DFT results

CdPb₄STe₄ (R3̄m), +1.6% biaxial strain in the (0001) plane by DFT-PBEsol -> volume 30.8 Å³/atom
AsOsPd (F4̄3m) by r²SCAN+SOC -> volume 16.0 Å³/atom
BrC₂N₂Rb (C2/m), -0.75% biaxial strain in the (001) plane by DFT-PBEsol -> volume 28.2 Å³/atom
Al5PAs2Sb2 (Imm2) by DFT-r2SCAN -> volume 24.8 Å³/atom
Ag₂Hf (P4/nmm) by DFT-PBEsol -> volume 18.3 Å³/atom
AuLaOSe (P4/nmm) by DFT-PBEsol -> volume 19.0 Å³/atom
ordered Cs₀.₅Rb₀.₅HS (Pm) by DFT-PBEsol -> volume 27.7 Å³/atom
CrInO₂ (R3̄m) by PET-OMat-S (machine-learned potential) -> volume 13.4 Å³/atom
Cu₂S₃Sn (Imm2), -2% biaxial strain in the (001) plane by DFT-r2SCAN -> volume 19.7 Å³/atom [observed: unstrained Cu2S3Sn (Cc): volume 20.11 Å³/atom (diffraction)]
ordered Cd₀.₇₅Zn₀.₂₅O (P4̄3m) by DFT-HSE06 -> volume 15.1 Å³/atom
In₃P₂Sb (P3m1) by DFT-PBEsol -> volume 28.3 Å³/atom
InGaY4Sb6 (Cm) by r²SCAN+SOC -> volume 35.0 Å³/atom